TiMo3Se7Te in P3m1
functional: r2SCAN+D3(BJ)
volume: 21.4 Å^3/atom

Ca2Ir2Al in Immm, ε_[001] = -0.75%, uniaxial
functional: MACE-MPA-0 (machine-learned potential)
volume: 20.6 Å^3/atom

SnGe12Si in R3m
functional: PBEsol
volume: 23.4 Å^3/atom

MgCdHg2S4 in R3m
functional: HSE06
volume: 25.1 Å^3/atom

Pb2CaB6O12 in R-3
functional: MACE-MPA-0 (machine-learned potential)
volume: 12.5 Å^3/atom

NaCaLuH6 in P-6, ε_biax = -0.8% in the (11-20) plane
functional: HSE06
volume: 10.8 Å^3/atom

AgCu2SbTe4 in I-42m
functional: PBEsol
volume: 28.7 Å^3/atom

La2PdPtGe2N2 in P-4m2, ε_[110] = +0.8%, uniaxial
functional: PBEsol
volume: 17.2 Å^3/atom

TaNbC2 in P-6m2, P = 5 GPa
functional: MS0
volume: 10.9 Å^3/atom

Zr3MoCo2Cu2 in P4mm
functional: SevenNet-l3i5 (machine-learned potential)
remark: doubtful: it relaxed to a cell whose proportions differ from the given one's by over 8%
volume: 15.9 Å^3/atom

EuAgTeF in P4/nmm, -1.5% uniaxial strain along [110]
functional: MACE-MPA-0 (machine-learned potential)
volume: 22.6 Å^3/atom

Sc6WO12 in R-3, -1% uniaxial strain along [1-100]
functional: PBEsol
volume: 11.2 Å^3/atom
expt.: unstrained Sc6WO12 (R-3): volume = 11.66 Å³/atom (diffraction)

Ru in Fm-3m
functional: PBEsol
volume: 13.4 Å^3/atom
expt.: Ru (P63/mmc): volume = 13.57 Å³/atom (diffraction)

InAl7As7P in Cm, P = 8 GPa
functional: PBEsol
volume: 21.2 Å^3/atom

Ti4MoGeSi2 in Imm2
functional: r2SCAN
volume: 15.1 Å^3/atom

TaPtGe in Pnma
functional: HSE06
volume: 15.9 Å^3/atom

MgZn3Cd6S2Te8 in P1
functional: MACE-MPA-0 (machine-learned potential)
volume: 32.0 Å^3/atom

K2AlF6 in P-3m1, P = 15 GPa
functional: LDA
volume: 10.3 Å^3/atom

chalcopyrite ZnGeAs2, ε_biax = +3% in the (100) plane
functional: SevenNet-0 (machine-learned potential)
volume: 24.0 Å^3/atom
expt.: unstrained ZnGeAs2 (I-42d): volume = 22.40 Å³/atom (diffraction)

C4H6N6O3 in C2/c
functional: r2SCAN+D3(BJ)
volume: 9.4 Å^3/atom
expt.: volume = 9.76 Å³/atom (100 K, diffraction)

Mg3PN3 in P6_3/mmc, P = 6 GPa
functional: r2SCAN-L
volume: 12.3 Å^3/atom

CrCo8 in I4/mmm
functional: PBEsol
remark: doubtful
volume: 10.3 Å^3/atom

Al5Ga2P6As in R3m, P = 1 GPa
functional: PBEsol
volume: 20.5 Å^3/atom

ZrIr in P4/mmm
functional: r2SCAN
volume: 17.7 Å^3/atom
expt.: ZrIr (Pm-3m): volume = 18.26 Å³/atom (diffraction)